VASP (PBEsol with hybrid band edges) predicts that GeSi:Ga (30% Si, N_Ga = 10^20.35 cm⁻³, T_growth = 900 °C) has a log10 of the p-type carrier density in 1/cm³ of 20.35 and an acceptor level above the valence band maximum of 0.0186 eV. r²SCAN predicts that rhombohedral Ba₃ErO₆Rh (R3̄c) has an E_form of -2.79 eV per atom. r²SCAN predicts that tetragonal InRh₂Zr₂ (P4/mbm) has a volume per atom of 18.7 Å³ per atom. r²SCAN predicts that cubic NbNi₂Sn (Fm3̄m) has a ρ of 9.40 g/cc, an E_hull (compound itself excluded from the hull) of 87 meV/atom, an atomisation energy per atom of 4.95 eV per atom and a D(E_F) of 0.51 per eV per atom. As measured, NbNi2Sn (Fm-3m) has a density of 9.34 g/cm³ (AlCu2Mn type, powder, X-ray density). r²SCAN gives rhombohedral AuF₆Rb (R3̄) an E_form of -1.71 eV per atom. r²SCAN gives orthorhombic IrRhV₂ (Amm2) an E_form of -0.53 eV per atom. r²SCAN+rVV10 predicts that the (0001) surface plane of hexagonal CPa (P6₃/mmc) has a workfunction of 2.50 eV. r²SCAN+rVV10 predicts that orthorhombic Ba₂BeBi₂ (Ibam) has a volume per atom of 35.5 Å³ per atom. r²SCAN predicts that tetragonal Al₂NpPd₅ (I4/mmm) has a volume per atom of 16.1 Å³ per atom. VASP (PBEsol) gives GaAs doped to 10^18.85 cm⁻³ with beryllium and grown at 900 °C in 10^0 bar of hydrogen with the anion chemical potential a fraction 0.54 of the way from the anion-poor to the anion-rich limit (remark: in holes, at the solubility limit) a log10 of the doping limit per cubic centimeter of 20.80. GGA-PBEsol gives orthorhombic Al₂MgS₄ (C222₁) a volume per atom of 22.1 Å³ per atom. When Al2MgS4 (Pnma) is measured, the volume is 19.10 Å³/atom (diffraction). r²SCAN predicts that ZrP2 (Pnma) has a volume per atom of 16.8 Å³ per atom. Experimentally, ZrP2 (Pnma) has a volume of 16.69 Å³/atom (diffraction). GGA-PBE gives the (101̄2) surface plane of trigonal AsBa₂ (P3̄m1) a surface energy of 0.40 J m-2. r²SCAN+rVV10 gives CsPt5GaBi2 (P4/mmm) a magnetization M of 0.00 μ_B/atom. r²SCAN+rVV10 gives tetragonal BiZr₂ (I4/mmm) a magnetization M of 0.00 μ_B/atom. HSE gives K2SiAs2 (Ibam) a calculated band gap E_g of 1.71 eV.